First-principles data

According to HISS, GaTi₅ in Cmmm (+1% uniaxial strain along [001]) has a calculated band gap of 0.00 eV.

At the HSE06 hybrid DFT level, orthorhombic BaSi₂ in Pnma (-2% uniaxial strain along [010]) shows a calculated band gap of 1.36 eV. When unstrained BaSi2 (Pnma) is measured, the band gap is 1.24 eV (diffuse reflectance).

According to GFN1-xTB (tight binding), cubic TiS2 in Fd-3m (-2.25% biaxial strain in the (110) plane, other dimensions held) (remark: without LO-TO splitting) has a highest zone-center phonon of 348 cm⁻¹.

According to r2SCAN meta-GGA, Ga5N2As3 in Imm2 (on the lattice of Ga5N2P3) has a lowest optical phonon at the zone centre (negative if imaginary) of 57.09 cm⁻¹.

According to HSE06 hybrid DFT, CdHfN₂ in P3m1 has a volume of 13.6 Å³ per atom.

At the HSE06 hybrid DFT level, BaNiSn₃ in I4mm (-1% biaxial strain in the (001) plane) shows a lowest optical phonon at the zone centre (negative if imaginary) of 75.79 cm⁻¹.

According to GGA-PBEsol, Cu₅Pb in R32 has a bulk modulus of 126 GPa.

According to r2SCAN+rVV10, CMn₄N in Fdd2 has a volume of 10.2 Å³ per atom.